triclinic FeTeCl7 [P1] by rev-vdW-DF2 → volume 28 Å³/atom [observed: volume 29.35 Å³/atom (diffraction)]
rhombohedral IrCu5 [R32] by DFT-HSE06 → volume 12 Å³/atom